1. α-CaAlF5: r²SCAN+rVV10 calculated E_g (direct) 8.16 eV
2. BaHgTiSe4 in I-4: r2SCAN meta-GGA mean atomic volume 31 Å³ per atom
3. LuCuCd2Se4 in P3m1, temperature: 300, carriers: electrons, doping: 19: r²SCAN's bands with HSE06's correction to the gap (with spin-orbit coupling) calculated band gap including spin-orbit coupling 1.54 eV
4. Hf2GeWN6 in R3: r2SCAN meta-GGA mean atomic volume 12 Å³ per atom
5. ZrBeB in P-6m2: r2SCAN meta-GGA volumetric mass density 5.23 g/cm^3, signed distance to the hull of all other phases (positive above) 19 meV per atom, crystal binding energy relative to isolated atoms 5.86 eV atom⁻¹, electronic DOS g(E_F) 0.35 per eV per atom
6. SrZnO2 in I-42d: HSE06 hybrid DFT formation energy from the elements -2.1 eV atom⁻¹
7. Cr2Se3 in R-3c: r²SCAN+rVV10 net magnetization 1.2 μB/atom
8. CaMn2P2 in P-3m1: a calculation of effective masses (r²SCAN on HSE06+D3's structure, without spin-orbit coupling) minimum directional electron effective mass 0.93 m_0, m*_e along the heaviest axis 1.17 m_0, electron DOS mass 3.44 m_0, CB to CB+1 separation ΔE at the CBM k-point 1.11 eV, minimum energy separation to the next conduction band for states near the CBM 0.94 eV, splitting between the spin-up and spin-down conduction band minima 0.00 eV
9. LiScO2 in I41/amd: r2SCAN meta-GGA volumetric mass density 3.44 g/cm^3, signed distance to the hull of all other phases (positive above) -67 meV per atom, crystal binding energy relative to isolated atoms 6.07 eV atom⁻¹
10. Hg3HfCl6 in C2/m: HSE06+D3 mean atomic volume 26 Å³ per atom
11. NaHoTiO4 in P-421m: r2SCAN meta-GGA modulus of rigidity (G) 54 GPa, Young's modulus 140 GPa
12. ZnBe2I4Br2 in P42/m: r²SCAN+rVV10 electron DOS mass 1.24 m_0, minimum directional electron effective mass 0.69 m_0, m*_e along the heaviest axis 2.02 m_0, CB to CB+1 separation ΔE at the CBM k-point 0.07 eV, hole density-of-states effective mass 6.88 m_0, hole effective mass in the lightest direction 1.62 m_0
13. BiInTe3 in R3m: r²SCAN+rVV10 lowest optical phonon frequency 34 cm⁻¹, highest phonon frequency at Γ with the non-analytical term correction 159 cm⁻¹
14. Co2UO6 in P42/mnm, no spin: r2SCAN meta-GGA volumetric mass density 7.95 g/cm^3, crystal binding energy relative to isolated atoms 5.66 eV atom⁻¹
15. HgSi2O4 in Imma: HSE06 hybrid DFT calculated electronic band gap 3.5 eV
16. C15 CaAl2: r2SCAN meta-GGA lowest principal value of ρ_e-ph at 300 K from the r2SCAN functional 10.12 μΩ·cm, maximum-to-minimum directional resistivity ratio from the r²SCAN functional 1, phonon-limited resistivity at 77 K from the Ziman formula (r2SCAN) 0.99 μΩ·cm, relative temperature coefficient of the electron-phonon resistivity, d(ln ρ)/dT, at 300 K 0.39 % per K, r2SCAN Drude scattering time τ at 300 K 13.4 fs, intraband plasma energy at the r2SCAN level 6.01 eV
17. KBrO3 in R3m: HSE06 hybrid DFT static relative permittivity 6 [lab value: static permittivity 7.3 (295 K, dielectric measurement at 2 MHz)]
18. Pb5Bi2S8 in P-3m1: HSE06 hybrid DFT calculated E_g (direct) 0.93 eV
19. Hf3Zr3NiTe2 in P-62m: phonons alone in r²SCAN, at 300 K electronic mean free path ℓ at T = 300 K calculated with r²SCAN 6.8 nm
20. Rb2AsP2 in Fmmm: r²SCAN, averaged at 300 K avg. m_h* 0.84 m_0
21. Na2Be(N3)N in P21/c: r2SCAN meta-GGA formation energy from the elements -0.3 eV atom⁻¹
22. Ba7Mg26P7 in P4/mmm: r2SCAN meta-GGA mean atomic volume 27 Å³ per atom
23. Ba2PtCu in P63/mmc, wavelength: 633, thickness: 10: DFT (PBEsol) minimum ħω_p over polarizations 3.04 eV, reflectance R at λ = 633 nm 39 %, negative of the ratio of the real to the imaginary part of the permittivity at 633 nm 0.00, color coordinate L* 69, redness (a*) 5, b* (yellowness/blueness) -3
24. Fe4ZnB4 in P-4m2: r2SCAN meta-GGA incompressibility 191 GPa
25. K2HgO2 in I4/mmm: r²SCAN+rVV10 mean atomic volume 21 Å³ per atom [lab value: volume 21.47 Å³/atom (diffraction)]
26. LiPd2Al in I4/mmm: r2SCAN meta-GGA formation energy from the elements -0.8 eV atom⁻¹
27. ErNb4C5 in R-3m: r2SCAN meta-GGA volumetric mass density 8.37 g/cm^3, signed distance to the hull of all other phases (positive above) 6 meV per atom, electronic DOS g(E_F) 0.31 per eV per atom
28. Na4BeAs2 in R-3m: HSE06 hybrid DFT calculated E_g (direct) 1.42 eV
29. K2Pt(CN)4 in P21/c: HSE06, of the electrons alone, at long wavelengths optical anisotropy Δn 0.202, refractive index 1.515
30. K2ZnGeO4 in I-4: r2SCAN meta-GGA net magnetization 0.0 μB/atom
31. PtUO4 in C2/m: r2SCAN meta-GGA calculated E_g (direct) 0.87 eV
32. KNbO3 in Pm-3m: r2SCAN meta-GGA calculated E_g (direct) 2.62 eV